{"formula": "Ga3AlN4", "sg": "Pm", "xc": "G₀W₀@r2SCAN", "calculated band gap by G0W0 to which the spectrum is moved [eV]": 4.13, "calculated band gap by G0W0 [eV]": 4.13, "experiment": "Ga3AlN4 (alloy, P63mc): band gap = 3.95 eV (film, 106 nm, 300 K, spectroscopic ellipsometry)"}
{"formula": "cassiterite (SnO2)", "case": "gap: G0W0, wavelength: 589, thickness: 500", "xc": "G₀W₀@r2SCAN", "calculated band gap by G0W0 to which the spectrum is moved [eV]": 3.31, "experiment": "band gap = 3.47 eV (298 K)"}
{"formula": "4H-ZnS", "sg": "P63mc", "case": "gap: G0W0, wavelength: 589, thickness: 500", "xc": "G₀W₀@r2SCAN", "calculated band gap by G0W0 to which the spectrum is moved [eV]": 3.71, "experiment": "band gap = 3.85 eV (4H)"}
{"formula": "MgHg2CdTe4", "sg": "I-42m", "xc": "G₀W₀@r2SCAN", "calculated band gap by G0W0 to which the spectrum is moved [eV]": 1.29, "calculated band gap by G0W0 [eV]": 1.29}
{"formula": "Mg3 Se1 Te2", "sg": "Cc, No. 9", "xc": "G₀W₀@r2SCAN", "calculated band gap by G0W0 to which the spectrum is moved [eV]": 4.05, "calculated band gap by G0W0 [eV]": 4.05}
{"formula": "Al2 Ga1 N3", "sg": "Cm, No. 8", "xc": "G₀W₀@r2SCAN", "calculated band gap by G0W0 to which the spectrum is moved [eV]": 5.27, "experiment": "Al2 Ga1 N3 (alloy, P63mc): band gap = 4.87 eV (film, optical transmittance and reflectance)"}